MgGeN2 (space group P3m1, no. 156) (ε_biax = -0.8% in the (0001) plane) was studied in PBE, where its calculated minimum direct energy gap equals 0.335 eV. Measurements on MgGeN2 (Pna21) find a band gap of 4.28 eV (film, optical transmittance).